{"compound": "ZrVSi2", "space_group": "P21/m", "method": "WC", "atomic volume [A^3/atom]": 15.3}
{"compound": "InGaSe2", "space_group": "P3m1", "method": "rev-vdW-DF2", "atomic volume [A^3/atom]": 27.3}
{"compound": "Ga2AlP3", "space_group": "I-4m2", "method": "GGA-PBEsol", "atomic volume [A^3/atom]": 20.2}
{"compound": "Pb2SSe", "space_group": "R-3m", "system": "+1% biaxial strain in the (0001) plane", "method": "PW91", "atomic volume [A^3/atom]": 28.6}
{"compound": "KLaNbTiO6", "space_group": "F-43m", "method": "PET-OMAD-S (machine-learned potential)", "atomic volume [A^3/atom]": 12.4}
{"compound": "NiAs-type MnSe", "system": "-1% isotropic strain within the (0001) plane", "method": "PET-OMat-S (machine-learned potential)", "atomic volume [A^3/atom]": 18.7, "experimental value": "unstrained MnSe (P63mc): volume = 24.70 Å³/atom (diffraction)"}
{"compound": "InGaSSe", "space_group": "R3m", "system": "-0.8% biaxial strain in the (0001) plane", "method": "PBE+D3", "atomic volume [A^3/atom]": 25.6}
{"compound": "VCo2NiSi2", "space_group": "P21/m", "system": "+1% uniaxial strain along [001]", "method": "GGA-PBEsol", "atomic volume [A^3/atom]": 11.3}
{"compound": "B2 CoAl", "space_group": "Pm-3m", "system": "+2% biaxial strain in the (001) plane", "method": "PET-OMat-S (machine-learned potential)", "atomic volume [A^3/atom]": 11.8}
{"compound": "vacancy-ordered double perovskite Rb2SnCl6", "space_group": "Fm-3m", "system": "-1.5% [110] uniaxial strain", "method": "r²SCAN", "atomic volume [A^3/atom]": 29.1, "experimental value": "unstrained Rb2SnCl6 (Fm-3m): volume = 28.94 Å³/atom (diffraction)"}
{"compound": "Mn3Rh6Pt3B5", "space_group": "P-62m", "method": "GGA-PBE", "atomic volume [A^3/atom]": 12.3}
{"compound": "HfZrWC", "space_group": "P-6m2", "system": "-2% [0001] uniaxial strain", "method": "RPBE", "atomic volume [A^3/atom]": 16.6}
{"compound": "HgZn3S2Se2", "space_group": "P3m1", "method": "WC", "atomic volume [A^3/atom]": 22.3}
{"compound": "NiSi2", "space_group": "Fm-3m", "system": "-2.4% isotropic strain within the (110) plane", "method": "GFN1-xTB (tight binding)", "atomic volume [A^3/atom]": 14.9, "experimental value": "unstrained NiSi2 (Fm-3m): volume = 13.17 Å³/atom (diffraction)"}
{"compound": "CrNbS2Se2", "space_group": "P2/m", "system": "+1.2% uniaxial strain along [010]", "method": "rev-vdW-DF2", "atomic volume [A^3/atom]": 19.7}
{"compound": "6H-SiC", "space_group": "P63mc", "system": "started as P63mc (form 1)", "method": "WC", "atomic volume [A^3/atom]": 10.5, "experimental value": "volume = 10.36 Å³/atom (6-layer polytype, diffraction)"}
{"compound": "SnGeO4", "space_group": "P321", "method": "r²SCAN", "atomic volume [A^3/atom]": 20.5}
{"compound": "Cd6As3Sb", "space_group": "R-3m", "method": "MACE-MPA-0 (machine-learned potential)", "atomic volume [A^3/atom]": 28.1}
{"compound": "Cd2SeTe", "space_group": "P3m1", "system": "-3% [1-100] uniaxial strain", "method": "PET-OMAD-S (machine-learned potential)", "atomic volume [A^3/atom]": 30.8}
{"compound": "antifluorite Rb2S", "space_group": "Fm-3m", "method": "LAK", "atomic volume [A^3/atom]": 39.1, "experimental value": "volume = 37.31 Å³/atom (diffraction)"}
{"compound": "Cr2SeTe", "space_group": "Pmn2_1", "system": "+0.8% [100] uniaxial strain", "method": "GGA-PBEsol", "atomic volume [A^3/atom]": 19.3}
{"compound": "cubic perovskite PbTiO3", "method": "PET-MAD-S 1.6 (machine-learned potential)", "atomic volume [A^3/atom]": 12.2, "experimental value": "PbTiO3 (P4mm): volume = 12.67 Å³/atom (158 K, diffraction)"}
{"compound": "HfV2IrO8", "space_group": "C2/m", "method": "GGA-PBE", "atomic volume [A^3/atom]": 10.9}
{"compound": "α-LiAlO2", "space_group": "R-3m", "system": "+1% biaxial strain in the (11-20) plane", "method": "DFT-LDA", "atomic volume [A^3/atom]": 7.9, "experimental value": "unstrained LiAlO2 (P41212): volume = 10.43 Å³/atom (345 K, diffraction)"}
{"compound": "AuCu2In3", "space_group": "P-3m1", "method": "GGA-PBE", "atomic volume [A^3/atom]": 21.0}
{"compound": "spinel CoNi2S4", "space_group": "Fd-3m", "method": "r²SCAN", "atomic volume [A^3/atom]": 14.5}
{"compound": "cubic double perovskite Ba2YNbO6", "system": "-4.5% [111] uniaxial strain", "method": "GGA-PBEsol", "atomic volume [A^3/atom]": 14.6, "experimental value": "unstrained Ba2YNbO6 (Fm-3m): volume = 14.99 Å³/atom (diffraction)"}
{"compound": "In4AlP5", "space_group": "R3m", "method": "PET-MAD-S 1.6 (machine-learned potential)", "atomic volume [A^3/atom]": 24.6}
{"compound": "Ga4PBi2Sb", "space_group": "I-42m", "method": "r²SCAN", "atomic volume [A^3/atom]": 27.8}
{"compound": "Pd3Cu3Sn2", "space_group": "R-3m", "system": "at 4 GPa", "method": "r²SCAN", "atomic volume [A^3/atom]": 14.7}
{"compound": "ZnHgSSe", "space_group": "Pmm2", "system": "-3% isotropic strain within the (001) plane", "method": "GGA-PBEsol", "atomic volume [A^3/atom]": 23.3}
{"compound": "hcp Pd", "space_group": "P63/mmc", "method": "DFT-LDA", "atomic volume [A^3/atom]": 14.3, "experimental value": "Pd (Fm-3m): volume = 14.71 Å³/atom (diffraction)"}